Simulation summary

ZrGeO₄ (#141) by r2SCAN → B0 212 GPa [experiment: ZrGeO4 (I41/a): bulk modulus 238 GPa (high-pressure angle-dispersive powder X-ray diffraction)]
NiZnO₂ (#141) by r2SCAN → crystallographic density Dx 6.92 g cm⁻³, formation energy ΔEcp relative to the most competing phases 57 meV/atom, cohesive energy Ec 4.30 eV per atom